Computed values

orthorhombic ScCo2RuB2 (No. 65) by r2SCAN -> average volume per atom 11.0 Å³/atom
rhombohedral CsRb3Lu4O8 (No. 166) by r2SCAN -> average volume per atom 16.6 Å³/atom
trigonal Bi4GeTe4 (No. 164) by rev-vdW-DF2 -> average volume per atom 33.2 Å³/atom
LiAgSc2Se2S2 (R-3m) by HSE06 -> average volume per atom 20.0 Å³/atom
orthorhombic K2Zn(N3)N (No. 55) by r2SCAN+rVV10 -> average volume per atom 18.4 Å³/atom
hexagonal InMo3Te3 (No. 176) by r2SCAN+rVV10 -> average volume per atom 25.3 Å³/atom
PbZnO2 (P63mc) by r2SCAN -> average volume per atom 17.9 Å³/atom
La2ScZr4S10 (C2/m) by r2SCAN -> average volume per atom 21.4 Å³/atom
monoclinic Hf2N2Te (No. 11) by r2SCAN+rVV10 -> average volume per atom 17.9 Å³/atom
tetragonal CdF2·2H2O (No. 119) by r2SCAN+rVV10 -> average volume per atom 9.1 Å³/atom
orthorhombic Sc7GeS5 (No. 63) by r2SCAN+rVV10 -> average volume per atom 18.4 Å³/atom
tetragonal Zn2TiO4 (No. 122) by HSE06 -> average volume per atom 12.7 Å³/atom [measured: Zn2TiO4 (P4322): volume = 10.81 Å³/atom (diffraction)]
monoclinic Li9Ti20N30 (No. 5) by r2SCAN -> average volume per atom 9.5 Å³/atom
HgZnBiI (Pmma) by HSE06+D3 -> average volume per atom 31.9 Å³/atom
triclinic Lu15MgTi7SbO40 (No. 1) by r2SCANh -> average volume per atom 13.9 Å³/atom
orthorhombic LaI2Cl (No. 63) by r2SCAN+rVV10 -> average volume per atom 36.3 Å³/atom